Benchmark for La3Au4 (R-3)

Lattice constant a. Calculations give 14.11 Å with r2SCAN meta-GGA. Measurements give 14.038 Å (single crystal, 295 K, single-crystal X-ray diffraction).

Lattice constant c. Calculations give 6.271 Å with r2SCAN meta-GGA. Experiment gives 6.225 Å (single crystal, 295 K, single-crystal X-ray diffraction).